Computed values

Zr5Ge3 in I4/mcm by r²SCAN -> heat of formation -0.81 eV atom⁻¹
YAl$_{3}$O$_{6}$ in P2$_{1}$/c, monoclinic, no spin by r²SCAN -> heat of formation -3.44 eV atom⁻¹
Ag3V4O12 in C2 by r²SCAN -> heat of formation -1.90 eV atom⁻¹
CuGa$_{3}$O$_{6}$ in P2$_{1}$/m, monoclinic by r²SCAN -> heat of formation -1.66 eV atom⁻¹
InAlSnO$_{4}$ in Pc, monoclinic by r²SCAN -> heat of formation -2.17 eV atom⁻¹
LiNd2RuO6 in P21/c by r²SCAN -> heat of formation -2.67 eV atom⁻¹
Ba$_{3}$Ir$_{2}$O$_{9}$ in P6$_{3}$/mmc, hexagonal by r²SCAN -> heat of formation -1.91 eV atom⁻¹
Rb3K(BF4)4 in Pm by r²SCAN -> heat of formation -3.25 eV atom⁻¹
AlTi$_{2}$N$_{3}$ in P6$_{3}$/mmc, hexagonal by r²SCAN -> heat of formation -1.63 eV atom⁻¹
Mo$_{3}$O$_{5}$ in P$\bar{1}$, triclinic by HSE06 -> heat of formation -1.74 eV atom⁻¹
NiFe$_{2}$O$_{4}$ in Ima2, orthorhombic by HSE06 -> heat of formation -1.70 eV atom⁻¹; vs lab value: NiFe2O4 (alloy, Fd-3m): formation enthalpy -1071 kJ/mol, or -1.585 eV/atom (298.15 K, assessed experimental thermochemistry)
ZnGaPO in P2, monoclinic by r2SCAN+rVV10 -> heat of formation -0.94 eV atom⁻¹
Al4GeC2 in C2/m by r²SCAN -> heat of formation 0.03 eV atom⁻¹
HfNbMnFe$_{3}$ in R3m, rhombohedral by r²SCAN -> heat of formation -0.12 eV atom⁻¹
Cu$_{2}$Sn$_{2}$O$_{5}$ in P1, triclinic by r2SCAN+rVV10 -> heat of formation -1.42 eV atom⁻¹
LaAlO3 in P21/m by r²SCAN -> heat of formation -3.52 eV atom⁻¹; vs lab value: La2Al2O6 (R-3c): formation enthalpy -3588 kJ/mol, or -3.7185 eV/atom (298 K)
CrWF$_{7}$ in P$\bar{1}$, triclinic by r2SCAN+U+rVV10 -> heat of formation -2.81 eV atom⁻¹
In$_{7}$Pa$_{3}$O$_{18}$ in P$\bar{1}$, triclinic by r²SCAN -> heat of formation -2.52 eV atom⁻¹
Y3GeO7 in C2221 by r²SCAN -> heat of formation -3.10 eV atom⁻¹
GaMoO$_{3}$ in P6$_{3}$/mmc, hexagonal by r2SCAN+U -> heat of formation -2.06 eV atom⁻¹
Ti2MnIr in P4/mmm by r²SCAN -> heat of formation -0.65 eV atom⁻¹
Mn2Rh2S5 in P63/mmc by r2SCAN+rVV10 -> heat of formation -0.66 eV atom⁻¹
Al$_{5}$BiP$_{4}$ in Amm2, orthorhombic by r2SCAN+rVV10 -> heat of formation -0.54 eV atom⁻¹
CaSn$_{8}$ in R$\bar{3}$m, rhombohedral by r²SCAN -> heat of formation -0.14 eV atom⁻¹